Simulation summary

Crystal & Symmetry & Case & lab value & Method & Remark & Result \\
\hline
FrOsF$_6$ & R$\bar{3}$m, No. 166 & +2% biaxial strain parallel to (10$\bar{1}$0), zero out-of-plane strain & - & DFT-r2SCAN & - & largest local spin magnetic moment μ$_{spin}$ 1.677 μB; strain energy 1.558 meV/atom; average in-plane stress (tensile positive) 0.603 GPa \\
Zr$_2$Pt$_2$GaAl & P$\bar{6}$m2, No. 187 & - & - & HISS & - & mean density of states in a window of roughly ±0.2 eV centred on E$_F$ 0.468 states/eV per atom \\
ZrMg$_2$Ga & I4/mmm, No. 139 & - & - & PET-OMAD-S (machine-learned potential) & - & E$_{form}$ -0.11 eV atom⁻¹ \\
InAlPBi & P222$_1$, No. 17 & - & - & LAK & doubtful: the gap is so narrow that the bands may be crossed or inverted & calculated direct band gap 0.142 eV \\
Zn2P & Fm-3m & - & - & DFT-r2SCAN & - & volume per atom 17.1 Å³/atom \\
hafnium molybdate (HfMo$_2$O$_8$) & P$\bar{3}$m1, No. 164 & - & - & rVV10 & doubtful: it relaxed to a cell whose proportions differ from the given one's by over 8% & E$_{form}$ -2.54 eV atom⁻¹ \\
lutetium vanadate (LuVO$_4$) & P2/c, No. 13 & - & LuVO4 (I41/amd): optical gap = 3.76 eV (at an unstated temperature, by optical absorption, on a single crystal) & RS-DDH & - & calculated E$_{gap}$ 3.51 eV \\
Zr3SnH & Pm-3m & - & - & MACE-MPA-0 (machine-learned potential) & - & E$_{form}$ -0.50 eV atom⁻¹ \\
PdGa & Pm$\bar{3}$m, No. 221 & - & PdGa (P213): volume = 14.68 Å³/atom (295 K, diffraction) & HSEsol & - & volume per atom 14.2 Å³/atom \\
Al$_3$In$_3$SbAs$_5$ & Cm, No. 8 & - & - & DFT-PBEsol & - & volume per atom 26.9 Å³/atom \\
AlNi$_2$Cu$_3$ & P6/mmm, No. 191 & - & - & PET-OMat-S (machine-learned potential) & - & elastic tensor component C$_{44}$ 47.38 GPa; Hill-averaged Poisson ratio 0.324; longitudinal wave velocity of the polycrystalline aggregate 5.532 km s⁻¹; aggregate shear-wave velocity V$_S$ 2.826 km s⁻¹; Debye temperature Θ$_D$ from the average sound velocity 402.3 K \\
Hf$_2$SnTiO$_8$ & Cmm2, No. 35 & - & - & r²SCAN+D3(BJ)-ATM & without LO-TO splitting & highest phonon wavenumber at q = 0 (without LO–TO splitting) 801 cm^-1 \\
WTaGe2Si2 & Amm2 & - & - & HSEsol & - & calculated E$_{gap}$ 0.00 eV \\
rutile tin(IV) oxide & P4$_2$/mnm, No. 136 & - & highest zone-centre phonon = 779.5 cm⁻¹ (rutile, powder, 80 K, Raman spectroscopy) & PET-OMat-S (machine-learned potential) & without LO-TO splitting & highest phonon wavenumber at q = 0 (without LO–TO splitting) 704 cm^-1 \\
CuSiS3 & Pmma & - & - & r²SCAN+D3(BJ) & - & calculated E$_{gap}$ 0.00 eV \\
Sn$_2$TiS$_5$Se & Cm, No. 8 & - & - & r²SCAN+rVV10 & - & frequency of the lowest Γ-point optical mode (negative values denote imaginary frequencies) -69.13 cm^-1 \\
TiPd$_2$Sb & P4/mmm, No. 123 & - & - & PET-OMAD-S (machine-learned potential) & - & frequency of the lowest Γ-point optical mode (negative values denote imaginary frequencies) 47.45 cm^-1 \\
YZnSn2 & P4/nmm & +0.5% biaxial strain in the (001) plane & - & DFT-HSE06 & without LO-TO splitting & highest phonon wavenumber at q = 0 (without LO–TO splitting) 180 cm^-1 \\
NbNi$_2$Ga & Immm, No. 71 & - & - & DFT-r2SCAN & - & volume per atom 13.1 Å³/atom \\
NbIr5Al4 & P4/mmm & - & - & DFT-PBEsol & - & density 13.99 g/cm3; mean nearest-neighbor separation 2.587 Å; cell parameter a 2.931 Å; lattice constant c 16.05 Å; average of the 12 shortest interatomic distances from the Nb site 2.852 Å \\
BaPdCdGa & R3m, No. 160 & under uniaxial strain of +1% in the [0001] direction & - & DFT-HSE06 & without LO-TO splitting & highest phonon wavenumber at q = 0 (without LO–TO splitting) 161 cm^-1 \\
B$_4$N$_2$AsP & Pm, No. 6 & P = 1.5 GPa & - & DFT-HSE06 & without LO-TO splitting & highest phonon wavenumber at q = 0 (without LO–TO splitting) 1052 cm^-1 \\
AlB4N5 & I-4 & +1.5% biaxial strain in the (001) plane & - & DFT-r2SCAN & - & frequency of the lowest Γ-point optical mode (negative values denote imaginary frequencies) 463.9 cm^-1; lattice thermal conductivity (κ$_{xx}$ + κ$_{yy}$ + κ$_{zz}$)/3 at 300 K 141.9 W/m-K; lattice thermal conductivity perpendicular to the c axis at 300 K 140.3 W/m-K; c-axis lattice thermal conductivity at 300 K 145.2 W/m-K; average κ$_L$ at 300 K (isotopically pure) 154.1 W/m-K \\
Au$_2$InAlS$_2$Se$_2$ & C2, No. 5 & - & - & r²SCANh & - & calculated E$_{gap}$ 2.42 eV \\
In$_4$Al$_2$As$_3$P$_3$ & P3m1, No. 156 & - & - & DFT-HSE06 & - & calculated direct band gap 1.414 eV \\
rutile germanium(IV) oxide & - & - & volume = 9.23 Å³/atom (diffraction) & DFT (LDA) & - & volume per atom 9.2 Å³/atom \\
MoN$_2$F$_4$ & P$\bar{1}$, No. 2 & P = 4 GPa & - & vdW-DF2 & - & frequency of the lowest Γ-point optical mode (negative values denote imaginary frequencies) 43.46 cm^-1 \\
HfNiCuIn & F$\bar{4}$3m, No. 216 & - & - & HISS+SOC & - & K$_0$ 149 GPa \\
LiCuSc$_2$S$_4$ & I$\bar{4}$2m, No. 121 & - & - & HSE12 & - & calculated E$_{gap}$ 3.28 eV \\
KNbO$_2$ & R3m, No. 160 & - & - & PET-OMat-S (machine-learned potential) & - & K$_0$ 131 GPa \\
Ba$_3$SrZn$_2$Bi$_2$Sb$_2$ & Pm, No. 6 & - & - & DFT-r2SCAN & - & volume per atom 36.4 Å³/atom \\
TiIrRhAl & I-4m2 & - & - & PET-OMat-S (machine-learned potential) & - & volume per atom 14.4 Å³/atom \\